Calculated properties

Within DFT (r2SCAN), rock-salt lead(II) selenide (ε_biax = +0.8% in the (001) plane) is found to have an average volume per atom of 30 Å³ per atom. Measurements on unstrained PbSe (Fm-3m) find a volume of 28.71 Å³/atom (diffraction).

Within CHGNet 0.3.0+D3(BJ) (machine-learned potential), ceria (cerium dioxide) in Fm-3m, cubic (ε_biax = +1.5% in the (111) plane) is found to have an average volume per atom of 14 Å³ per atom. Experiment gives unstrained CeO2 (Fm-3m) a volume of 13.19 Å³/atom (295 K, diffraction).

Within PET-OMat-S (machine-learned potential), Li3Fe3NbO8 in R-3m, rhombohedral is found to have an average volume per atom of 11 Å³ per atom.

ZrPtS2Se2 in P3m1, trigonal was studied in DFT (LDA), where its average volume per atom equals 20 Å³ per atom.

ordered SnS1.25Se0.75 in Cm, monoclinic (ε_biax = -2.4% in the (001) plane) was studied in SevenNet-0 (machine-learned potential), where its average volume per atom equals 25 Å³ per atom.

Within DFT-PBEsol, AuCu3-type YSn3 in Pm-3m, cubic (under uniaxial strain of -2.4% in the [111] direction) is found to have an average volume per atom of 25 Å³ per atom.

Within MACE-MPA-0 (machine-learned potential), LaTiSc2O6 in I-42m is found to have an average volume per atom of 12 Å³ per atom.

In3Ga3N4As2 in P3m1, trigonal (ε_biax = +1% in the (10-10) plane) was studied in PET-OMAD-S (machine-learned potential), where its average volume per atom equals 17 Å³ per atom.

MoHfO4 in Cmmm, orthorhombic (at 8 GPa) was studied in DFT-PBEsol, where its average volume per atom equals 11 Å³ per atom.

Within r²SCAN+D3(BJ), TaV2ReS8 in P2/m is found to have an average volume per atom of 18 Å³ per atom.

Within DFT (LDA), GeSSe in P3m1, trigonal (under uniaxial strain of +1% in the [11-20] direction) is found to have an average volume per atom of 20 Å³ per atom.

Within PET-OMAD-S (machine-learned potential), Cs2SnGeI6 in P4/m, tetragonal (under uniaxial strain of -3% in the [100] direction) is found to have an average volume per atom of 42 Å³ per atom.

Within DFT-PBEsol, B2 AlCo is found to have an average volume per atom of 11 Å³ per atom.

Within rigid-ion Morse (force field), GeSi3O8 in Immm (at 4 GPa) is found to have an average volume per atom of 9 Å³ per atom.

BaCuTiO4 in I4mm, tetragonal (at 8 GPa) was studied in DFT-PBE, where its average volume per atom equals 12 Å³ per atom.

SnSF2 in P4/mmm, tetragonal was studied in AM05, where its average volume per atom equals 23 Å³ per atom.